SCAN+rVV10 predicts that Na4NiO4 (space group No. 12) has an average DOS within approximately ±0.2 eV of the Fermi level of 0.296 states/eV per atom, a degree of spin polarisation around E_F of -98.12 % and a max. atomic spin moment m_s of 0.943 Bohr magnetons.
DFT (r2SCAN) predicts that MgLa3O (space group No. 221) has an average DOS within approximately ±0.2 eV of the Fermi level of 0.723 states/eV per atom.
DFT (PBEsol) gives TlAg2AuS2 (space group No. 15) a formation energy from the elements of -0.10 eV/atom.
hybrid DFT (HSE06) predicts that Ir7In (space group Fm-3m) (remark: doubtful) has an average DOS within approximately ±0.2 eV of the Fermi level of 0.688 states/eV per atom.
DFT (r2SCAN) gives L12 FePd3 (space group No. 221) (-2.4% strain along [110], no Poisson relaxation) an average DOS within approximately ±0.2 eV of the Fermi level of 0.540 states/eV per atom, a mean carrier speed at the Fermi energy of 3.788 10⁵ m/s, a degree of spin polarisation around E_F of -49.35 %, a max. atomic spin moment m_s of 3.556 Bohr magnetons, an elastic strain energy of 8.580 meV atom⁻¹ and a tension-positive uniaxial stress of -8.363 GPa. When unstrained FePd3 (AuCu3 type, Pm-3m) is measured, the ordered moment is 2.73 μB (for Fe, literature value, atomic order possibly incomplete).
SevenNet-0 (machine-learned potential) gives NiAg3Cu4 (space group No. 10) a formation energy from the elements of 0.15 eV/atom.
MEAM (force field) predicts that CoCu (space group Amm2) (remark: without LO-TO splitting) has a highest optical phonon frequency at Γ of 255 cm^-1.
DFT (PBEsol) predicts that PtMn (space group No. 123) has a volumetric mass density of 14.94 g cm⁻³ and a mean NN distance of 2.679 Å.
rev-vdW-DF2 predicts that YPdSi (space group No. 194) has a mean atomic volume of 19.3 Å³/atom.
PET-OMat-S (machine-learned potential) predicts that ScPd2 (space group No. 227) has an isotropic aggregate V_P of 4.964 km/s, a transverse acoustic velocity v_T in polycrystalline form of 2.473 km/s and an elastic-constant Debye temperature T_D of 317.9 K.
r2SCAN+D3(BJ)-ATM predicts that VWS3Se (space group No. 156) has an average DOS within approximately ±0.4 eV of the Fermi level of 0.188 states/eV per atom, a degree of spin polarisation around E_F of -42.45 % and a max. atomic spin moment m_s of 0.972 Bohr magnetons.
DFT (PBEsol) gives NiCo2Ge2 (space group P4/mbm) (at 10 GPa) a mean atomic volume of 11.3 Å³/atom.
PET-MAD-S 1.6 (machine-learned potential) gives TaMoW2 (space group Fm-3m) a bulk modulus B of 205 GPa.
MS2 gives Cs4CrTe4 (space group No. 121) (remark: doubtful: it includes the strain energy of another functional's geometry) a formation energy from the elements of -0.83 eV/atom.
PET-OMat-S (machine-learned potential) predicts that Li10Zn4O9 (space group No. 137) has a mean atomic volume of 9.8 Å³/atom.
TASK gives ZnH12TeO9 (space group R3) (remark: doubtful) a directional harmonic mean hole mass ⟨1/m_h*⟩⁻¹ of 3.645 m_e.
HSE06+D3(BJ) gives AgF2 (space group Cmce) (+1% biaxial strain in the (010) plane) a calculated E_g of 0.00 eV. As measured, unstrained AgF2 (alpha-AgF2, Pbca) has a band gap of 2.2 eV (ceramic, spectroscopic ellipsometry).
HISS gives RuN3O3Br (space group No. 186) a calculated direct gap E_g,dir of 2.570 eV.
DFT (r2SCAN) gives Ti3NbFe (space group No. 12) (at p = 2 GPa) a mean atomic volume of 15.3 Å³/atom.
DFT (PBEsol) gives CsNa2PO4 (space group No. 121) a shear modulus (VRH average) of 22.72 GPa, a Young's modulus (Voigt–Reuss–Hill average) of 58.98 GPa, an elastic stiffness coefficient c11 of 92.47 GPa, an elastic stiffness coefficient c12 of 36.63 GPa and an elastic stiffness coefficient c13 of 30.74 GPa.
GAM gives Sc4Ru3Pd (space group No. 139) (remark: doubtful) a ΔE relative to the P4/mmm configuration of 2.022 meV atom⁻¹.
DFT (PBEsol) predicts that LaSO (space group No. 64) (remark: doubtful) has a directional harmonic mean hole mass ⟨1/m_h*⟩⁻¹ of 0.909 m_e.
DFT-LDA predicts that CsNa2Bi (space group No. 225) has a mean atomic volume of 31.7 Å³/atom.
DFT (PBEsol) gives Ca2CdO3 (space group No. 164) a bulk modulus B of 124 GPa.
PBEsol+U predicts that BaSr2Ti3O9 (space group No. 164) has an electron band mass of 0.61 m_e.
r2SCAN+D3(BJ) gives CS2 (space group No. 136) (remark: doubtful) an electron band mass of 1.51 m_e.
DFT-LDA predicts that LiTaO2 (space group No. 160) has a mean atomic volume of 9.3 Å³/atom.
DFT (r2SCAN) predicts that CaO2 (space group No. 33) has a mean atomic volume of 12.5 Å³/atom.
MACE-MPA-0 (machine-learned potential) predicts that RbCuMnTe2 (space group No. 119) (+2.4% strain along [001], no Poisson relaxation) has an elastic strain energy of 1.725 meV atom⁻¹ and a tension-positive uniaxial stress of 0.776 GPa.
DFT (PBEsol) gives Sc3AlSe3S3 (space group R3) a formation energy from the elements of -1.56 eV/atom.
rev-vdW-DF2 gives SiBr4 (space group No. 217) (at p = 0.5 GPa) an electron band mass of 1.15 m_e.
PBEsol+SOC predicts that CdCo3O4 (space group No. 166) has a max. atomic spin moment m_s of 2.384 Bohr magnetons and a maximum absolute site-resolved orbital moment m_orb of 0.188 Bohr magnetons.